Experimentally, ScB2 (P6/mmm) has a volume of 10.08 Å³/atom (diffraction). When AlB2-type ScB2 (P6/mmm) is calculated with DFT-PBE, the volume per atom is 10 Å^3/atom.
In experiments on Pt2Al3 (P-3m1), the formation enthalpy is -475 kJ/mol (quoted from the de Boer and Pretorius compilations). When Pt2Al3 (P-3m1, no. 164) is calculated with LAK, the ΔEf is -1.0 eV/atom.